Computed values

TaTe2 (P63/mmc) by PBE+D3(BJ) -> atomic volume 25.8 A^3/atom; vs measured: TaTe2 (C2/m): volume = 26.32 Å³/atom (diffraction)
ordered GaP0.5As0.5 (P3m1) by PBE -> mass density 4.579 g/cm3, mean NN distance 2.419 Å, unit cell dimension a 3.966 Å, c-axis lattice parameter 13.06 Å, ⟨d_NN⟩ (Ga site, 4-fold coordination) 2.436 Å